First-principles data

Crystal & Space group & System & Method & Remark & Result & measured \\
\hline
AuNa$_{4}$Br$_{3}$ & Cmmm, No. 65 & - & DFT-HSE06 & - & energy of formation -1.3 eV per atom & - \\
Hf2PtTe6 & P-3m1 & - & r2SCAN+D3(BJ) & without LO-TO splitting & top optical phonon 188 cm⁻¹ & - \\
InPd$_{7}$ & I4/mmm, No. 139 & uniaxial strain ∥ [100]: +2% & DFT-HSE06 & - & volume 15 Å³ per atom & - \\
SnTi$_{3}$ & Pm$\bar{3}$n, No. 223 & - & DFT-r2SCAN & - & volume 18 Å³ per atom & - \\
β-selenium(IV) oxide & Pmc2$_{1}$, No. 26 & (001) plane strained biaxially by +1.6%, remaining dimensions unchanged & r2SCAN+D3(BJ) & - & lowest optical phonon at the zone centre (negative if imaginary) 40.31 cm⁻¹ & - \\
NbAsS & Immm, No. 71 & - & DFT-HSE06 & - & calculated band gap 0.0 eV & - \\
Hf3MoRu2 & P4/mmm & - & DFT-HSE06 & - & bulk modulus 196 GPa & - \\
In4NAs3 & Amm2 & on the lattice of In4NP3 & DFT-PBEsol & without LO-TO splitting & top optical phonon 487 cm⁻¹ & - \\
SnAu$_{2}$Ba & R$\bar{3}$m, No. 166 & - & DFT-PBEsol & - & volume 27 Å³ per atom & - \\
VW & Cmmm & - & DFT-r2SCAN & - & density of states within about 0.4 eV of the Fermi level 0.911 states/eV per atom; highest zone-centre vibration of the computed cell 312.9 cm⁻¹ & - \\
CaSr$_{3}$S$_{2}$O$_{2}$ & Cmmm, No. 65 & - & DFT-r2SCAN & - & density 3.739 g/cm³; mean distance to the nearest neighbour 2.736 Å; lattice constant a 8.013 Å; lattice constant b 11.03 Å; lattice constant c 4.011 Å; mean distance from O to its 6 nearest neighbours 2.809 Å & - \\
Sn$_{4}$Cu$_{2}$Ni & C2/m, No. 12 & uniaxial strain ∥ [001]: -1% & DFT-r2SCAN & without LO-TO splitting & top optical phonon 233 cm⁻¹ & - \\
PbSnGeCSi$_{8}$ & P1, No. 1 & - & DFT (LDA) & doubtful: it includes the strain energy of another functional's geometry & energy of formation 0.2 eV per atom & - \\
KNaBa2Br6 & R3 & +0.75% biaxial strain in the (0001) plane & G0W0+BSE & - & refractive index at 589 nm with excitons 1.740 & - \\
SnHfO$_{4}$ & P2/c, No. 13 & - & PET-OMAD-S (machine-learned potential) & - & bulk modulus 168 GPa & - \\
CuAuSn & F-43m & - & DFT-r2SCAN & - & volume 20 Å³ per atom & - \\
orthorhombic cesium lead tribromide & - & uniaxial strain ∥ [010]: -0.8% & DFT-PBEsol & - & volume 37 Å³ per atom & unstrained CsPbBr3 (Pnma): volume 39.66 Å³/atom (293 K, diffraction) \\
Al$_{2}$GaN$_{2}$Sb & P2$_{1}$, No. 4 & keeping the GaAl$_{2}$N$_{2}$As lattice & N12 & - & calculated smallest direct gap 1.129 eV & - \\
In$_{2}$BiSbTe$_{6}$ & Cm, No. 8 & - & BEEF-vdW & - & energy of formation -0.2 eV per atom & - \\
Ga$_{6}$P$_{3}$As$_{2}$Sb & P$\bar{4}$m2, No. 115 & - & PET-MAD-S 1.6 (machine-learned potential) & - & lowest optical phonon at the zone centre (negative if imaginary) 52.36 cm⁻¹; mean lattice thermal conductivity at 300 K 23.93 W/(m K); lattice thermal conductivity across the c axis at 300 K 27.23 W/(m K); lattice thermal conductivity along the c axis at 300 K 17.33 W/(m K); mean lattice thermal conductivity at 300 K with a single isotope of each element 24.48 W/(m K) & - \\
K2NiF4-type C2S & - & uniaxial strain ∥ [110]: +1.6% & PBEsol+D3(BJ) & - & calculated band gap 4.3 eV & - \\
La$_{2}$PSe & P4/mmm, No. 123 & - & DFT (LDA) & - & elastic Debye temperature 310.6 K & - \\
ScCaP & P4/nmm, No. 129 & - & PET-MAD-S 1.6 (machine-learned potential) & - & lowest optical phonon at the zone centre (negative if imaginary) 156.7 cm⁻¹ & - \\
Pb3Zn2Se5 & R3m & +1% biaxial strain in the (0001) plane & r2SCAN+rVV10 & - & volume 27 Å³ per atom & - \\